Simulation summary

CHGNet 0.3.0 (machine-learned potential) predicts that tetragonal WMoSn in I4/mmm, No. 139 (biaxially strained by +0.5% in the (001) plane) has a lowest optical phonon at the zone centre (negative if imaginary) of 35.91 cm⁻¹.
PBEsol gives rhombohedral BaSr2V2O8 in R3m, No. 160 (remark: doubtful: the cell and its end members may not have kept one structure) an energy of mixing from Ba3V2O8 and Sr3V2O8 in the R-3m structure of 16.70 meV/atom.
optB86b-vdW gives rhombohedral LiLu2NbO6 in R3, No. 146 (remark: doubtful) an electron effective mass of 2.79 electron masses.
PBEsol gives rhombohedral PdB4 in R-3m, No. 166 a phonon-limited resistivity at 300 K of 18.1 μΩ cm.
HSEsol+SOC predicts that TiS3 in Cmcm has a calculated smallest direct gap of 0.994 eV. In the lab, TiS3 (P21/m) shows a band gap of 1.0 eV.
PBEsol+D4 predicts that KIBr2 in R-3m has a bulk modulus of 13 GPa.
rVV10 gives monoclinic SbTeCl in C2/m, No. 12 a volume of 31.7 Å³ per atom.
r²SCANh predicts that trigonal SrCa2As2 in P-3m1, No. 164 (biaxially strained by +2.4% in the (0001) plane) has a calculated band gap of 2.21 eV.
r2SCAN gives rhombohedral Sc2InAlN4 in R-3m, No. 166 (biaxially strained by +1.5% in the (0001) plane) a lowest optical phonon at the zone centre (negative if imaginary) of 117.7 cm⁻¹, a mean lattice thermal conductivity at 300 K of 6.276 W/(m K), a lattice thermal conductivity across the c axis at 300 K of 6.982 W/(m K), a lattice thermal conductivity along the c axis at 300 K of 4.865 W/(m K) and a mean lattice thermal conductivity at 300 K with a single isotope of each element of 6.279 W/(m K).
HSE06 predicts that tetragonal ZrNbSi2Sb2 in P4mm, No. 99 has a lowest optical phonon at the zone centre (negative if imaginary) of 114.2 cm⁻¹.
PBEsol predicts that tetragonal MgAs2 in I4_122, No. 98 (strained +3.6% in shear between [110] and [001]) (remark: without LO-TO splitting) has a highest zone-center phonon of 297 cm⁻¹.
HSE06 predicts that cubic Hf2MoFe in Fm-3m, No. 225 has a density of states within about 0.2 eV of the Fermi level of 1.044 states/eV per atom, a shear modulus (Hill average) of 64.34 GPa, a Young's modulus (Hill average) of 170.8 GPa, an elastic constant C11 of 313.4 GPa, an elastic constant C12 of 90.49 GPa and an elastic constant C44 of 43.78 GPa.
HSE06 predicts that monoclinic BaGd2O3 in C2/m, No. 12 has a magnetic moment of 0.00 μB per atom.
PBEsol gives rhombohedral SrCdNBr in R-3m, No. 166 a formation energy of -0.78 eV per atom.
HSE06 predicts that A15 Ta3Au (biaxially strained by +1% in the (001) plane) has a density of states within about 0.2 eV of the Fermi level of 1.070 states/eV per atom, an energy relative to the unstrained cell of 4.864 meV/atom and a mean in-plane stress, positive in tension of 4.491 GPa.
PBEsol gives tetragonal Ga2Te5 in I4/m, No. 87 (biaxially strained by -2.4% in the (001) plane) an energy relative to the unstrained cell of 7.210 meV/atom and a mean in-plane stress, positive in tension of -1.615 GPa.